Benchmark for NaGeTaO5 (C2/c)

Volume
- calculated, hybrid DFT (HSE06): 13 Å³/atom
- calculated, MACE-MPA-0 (machine-learned potential): 13.5 Å³/atom
- calculated, B3LYP: 13.41 Å³/atom
- calculated, DFT (r2SCAN): 12.84 Å³/atom
- calculated, DFT (PBE): 13.23 Å³/atom
- calculated, DFT (PBEsol): 12.93 Å³/atom
- calculated, SCAN: 12.71 Å³/atom
- calculated, HSE06+D3: 12.52 Å³/atom
- calculated, r2SCAN+rVV10: 12.64 Å³/atom
- expt.: 12.84 Å³/atom (diffraction)
- expt.: 12.88 Å³/atom (295 K, diffraction)
- expt.: 12.75 Å³/atom (diffraction)